Within r2SCAN+rVV10, monoclinic Ta2O5 (space group Cm) is found to have a cell volume per atom of 12.7 Å³/atom. As measured, Ta2O5 (Pmmm) has a volume of 12.73 Å³/atom (diffraction).